DFT results

InNiCl₃ (P6₃/mmc) by r2SCAN+U+rVV10 → largest atomic moment 1.65 μB, magnetisation 0.00 T, lead of parallel spins over the best other order -9 meV per magnetic atom
Al₄CO₄ (aluminum tetraoxycarbide) (I4̄) by DFT-r2SCAN → formation energy -2.44 eV per atom [observed: Al4CO4 (phase not stated): formation enthalpy -557.8 kcal/mol, or -2.688 eV/atom (298 K, critically assessed value)]
KCrF₃ (potassium chromium trifluoride) (I4/mcm) by DFT-PBE → volume 15.4 Å³ per atom [observed: volume 14.69 Å³/atom (diffraction)]
FeSbO₄ (iron(III) antimonate) (Cmmm) by DFT-r2SCAN → density 6.03 g/cm³, energy above competing phases 7 meV/atom, cohesive energy 4.70 eV/atom [observed: FeSbO4 (rutile, P42/mnm): density 6 g/cm³ (powder)]
Mn₃NiAc₄O₁₂ (R3̄) by r2SCAN+U fit to orders, mean field → mean-field Curie temperature by the fit to orders 865 K
ScZnRbTe₃ (Cmcm) by r2SCAN+rVV10 → density 5.04 g/cm³, energy above competing phases -13 meV/atom, cohesive energy 3.55 eV/atom
MnRb₂GeCl₆ (Fm3̄m) by DFT-r2SCAN → volume 27.2 Å³ per atom
Pr₂O₂Se (praseodymium oxyselenide) (P3̄m1) by DFT-r2SCAN → density 6.49 g/cm³, energy above competing phases -121 meV/atom [observed: density 6.65 g/cm³ (hexagonal)]
GdPdZnGa3 (Cmcm) by r2SCAN+rVV10 → bulk modulus 97 GPa
Pa3Pt2CuP3 (P-6m2) by DFT-r2SCAN → density 12.28 g/cm³, cohesive energy 5.99 eV/atom, states at Fermi level 0.413 per eV per atom
AgLi₂F₆ (P4₂/mnm), compare: mixture by DFT (LDA) → volume in LDA 10.41 Å³ per atom, formation energy in LDA -2.000 eV per atom, largest moment on an atom in LDA 0.24 μB
Na2GeS3 (Cmc21) by r2SCAN+rVV10 → volume 24.5 Å³ per atom